According to DFT-LDA, magnesium manganese selenide (MgMnSe2) in P-4m2, #115 (P = 1.5 GPa) has a magnetization M of 1.25 μB/atom.

Experimentally, C6H5I2N (P212121) has a volume of 14.58 Å³/atom (200 K, diffraction). According to rVV10, C6H5I2N in P212121, #19 has a volume per atom of 14.1 Å3/atom.